Simulation summary

cubic BaPbHf2O6 (barium lead hafnium oxide) (Fm-3m, no. 225) by DFT-r2SCAN (remark: doubtful) => harmonic average of the effective mass of holes over crystal directions 1.621 m₀
tetragonal GdMnSi (gadolinium manganese silicide) (P4/nmm, no. 129), As at the Si position (AsSi), 1 in every 8 substituted by HISS => density of states within about 0.4 eV of the Fermi energy 0.416 states/eV per atom, near-E_F spin polarization -23.17 %, cell spin magnetic moment 93.2 μ_B, largest atomic spin magnetic moment 7.384 μ_B
hexagonal Au-Sn-Bi compound Au2SnBi (P-6m2, no. 187) by DFT-PBEsol => density of states within about 0.4 eV of the Fermi energy 0.409 states/eV per atom
tetragonal Al3AgAs2Se2 (P-4m2, no. 115), I at the Se position (ISe), with 12.5% iodine by DFT-HSE06 => calculated maximum gap around the Fermi energy 1.909 eV, calculated highest occupied to lowest unoccupied eigenvalue gap 0.000 eV
rhombohedral ordered In0.625Al0.375As (R3m, no. 160), S at the As position (SAs) (site 3 of 8), 1 in every 24 substituted by DFT-r2SCAN => substitution energy E_sub 0.55 eV
monoclinic Zr6C5O (C2/m, no. 12), N at the C position (NC) (site 1 of 3), 1 in every 20 substituted by DFT-HSE06 => density of states within about 0.4 eV of the Fermi energy 0.183 states/eV per atom
monoclinic Ba2SiSe2S2 (P21/m, no. 11) by DFT-PBEsol (remark: doubtful) => harmonic average of the effective mass of holes over crystal directions 0.442 m₀
rhombohedral La-Zn-In compound La4Zn2In (R-3m, no. 166) by SevenNet-0 (machine-learned potential) => lowest zone-center optical phonon frequency (negative if imaginary) 39.36 cm-1
hexagonal LiO by HISS => calculated maximum gap around the Fermi energy 6.101 eV, calculated highest occupied to lowest unoccupied eigenvalue gap 6.101 eV [measured: optical gap = 3.0 eV (powder, 295 K, UV/Vis diffuse reflectance)]
orthorhombic Ca2IrO4 (calcium iridium oxide) (Cmmm, no. 65) by rSCAN => density of states within about 0.4 eV of the Fermi energy 0.408 states/eV per atom
Al2In3GaN2As4 (Cm) by DFT-r2SCAN => density of states within about 0.4 eV of the Fermi energy 0.169 states/eV per atom
L12 InPt3(111) surface (Pm-3m, no. 221), thickness t = 6.9 Å by PBEsol+SOC => density of states within about 0.2 eV of the Fermi energy 0.873 states/eV per atom